According to CHGNet 0.3.0 (machine-learned potential), CuIn₂SnO₆ [No. 187] ((0001) biaxial strain, ε = -0.5%) has an average volume per atom of 13.0 Å³ per atom.

According to BLYP, BaSrTi2O6 [Pm] has a conduction-band effective mass of 0.94 m_e.

At the PW91 level, PbSnBi₂ [No. 156] (+1.5% biaxial (0001) strain at constant perpendicular cell length) (remark: doubtful) shows an avg. Fermi velocity v_F of 5.464 10⁵ m/s.

At the DFT (PBEsol) level, Pb3ZrTi2O9 [Cmm2] (+1.2% uniaxial strain along [010]) shows a calculated direct gap E_g,dir of 2.789 eV.

According to MACE-MPA-0 (machine-learned potential), Al2Ga2NP3 [R3m] (at 1.5 GPa) has an average volume per atom of 18.3 Å³ per atom.

At the TPSS level, Ni₄CuAl₅ [No. 83] shows an E_f of -0.58 eV atom⁻¹.

According to DFT (PBEsol), ordered Ge₀.₂Si₀.₈ [No. 160] (uniaxial strain ∥ [11-20]: +3%, transverse dimensions constant) has a strain-induced change in total energy of 9.753 meV atom⁻¹ and a tension-positive uniaxial stress of 4.934 GPa.

At the DFT (PBE) level, AgGaSeTe [No. 156] (uniaxial strain ∥ [0001]: -2.4%, transverse dimensions constant) shows a calculated E_gap of 0.00 eV.

At the RPBE level, Mg₃F₂Br₄ [No. 139] ((001) biaxial strain, ε = +1.2%) shows a calculated direct gap E_g,dir of 3.363 eV.

At the hybrid DFT (HSE06) level, a two-dimensional crystal of ordered WS₁.₅Se₀.₅ (biaxial in-plane strain ε = +0.75%) shows a calculated direct gap E_g,dir of 2.334 eV.

At the PET-OMat-S (machine-learned potential) level, ordered Mg₀.₄Zn₀.₆O [No. 160] ((0001) biaxial strain, ε = -2.4%) shows a strain-induced change in total energy of 10.91 meV atom⁻¹ and a mean in-plane stress σ_∥ (positive = tensile) of -6.028 GPa.

At the DFT (PBEsol) level, ordered Cd₀.₅Zn₀.₅Te [No. 156] (+1.6% uniaxial deformation along [1-100]) shows a hole effective mass (harmonic mean over directions) of 0.180 m_e, a strain-induced change in total energy of 1.087 meV atom⁻¹ and a tension-positive uniaxial stress of 0.765 GPa.

At the SevenNet-l3i5 (machine-learned potential) level, Mg₂LaPO₂ [No. 139] shows an elastic modulus C11 of -477.6 GPa, an elastic modulus C12 of 763.0 GPa, an elastic modulus C13 of 30.59 GPa, an elastic modulus C33 of 125.6 GPa and an elastic modulus C44 of 18.17 GPa.

At the DFT (PBEsol) level, Mg4PbP2As2 [P4/mmm] shows an E_f of -0.21 eV atom⁻¹.

Measurements on HfO2 (P21/c) find a = 5.117, b = 5.175, c = 5.291 Å (on the paper's own axes). Measurements on unstrained HfO2 (monoclinic, P21/c) find a density of 10.3 g/cm³ (powder). According to DFT (PBEsol), monoclinic hafnium dioxide [No. 14] (-2% uniaxial deformation along [001]) has a cell parameter a of 5.075 Å, a cell length b of 5.191 Å, a unit cell dimension c of 5.141 Å, a calculated density of 10.46 g/cm³, an average nearest-neighbor distance ⟨d_NN⟩ of 2.065 Å and a shortest Hf–neighbor distance in the first coordination shell of 2.036 Å.

At the DFT (r2SCAN) level, MnNi₂Si [No. 225] shows a magnetization M of 1.07 μB/atom.

According to DFT (PBEsol), Sn₂SiGeO₈ [No. 65] (at 4 GPa) has a longest Si bond length in the first coordination shell of 1.839 Å and a relative change in volume ΔV/V_0 of -1.700 %.

According to vdW-DF2, KScZr₂O₆ [No. 25] has a conduction-band effective mass of 1.02 m_e.

According to hybrid DFT (HSE06), a two-dimensional crystal of MoSeTe (remark: doubtful) has an E_vac − E_CBM of 3.99 eV.

At the DFT (r2SCAN) level, Ta₄VC₅ [No. 12] (at 9 GPa) shows a density of states within about 0.2 eV of the Fermi energy of 0.326 states/eV per atom.

According to PBE+D3(BJ), ZrTiBr₃Cl₃ [No. 157] has a magnetization M of 0.04 μB/atom.

At the DFT (PBEsol) level, Ag₃Cu₃Sn₂ [No. 6] ((001) biaxial strain, ε = -2%) shows a longest Cu bond length in the first coordination shell of 3.050 Å and a lattice strain perpendicular to the (001) planes of 3.010 %.

At the WC level, a two-dimensional crystal of platinum ditelluride (PtTe₂) shows an IP of 4.79 eV.

At the PET-MAD-S 1.6 (machine-learned potential) level, ordered Si₀.₅Ge₀.₅ [No. 166] ((0001) biaxial strain, ε = +1%) shows an average volume per atom of 21.7 Å³ per atom.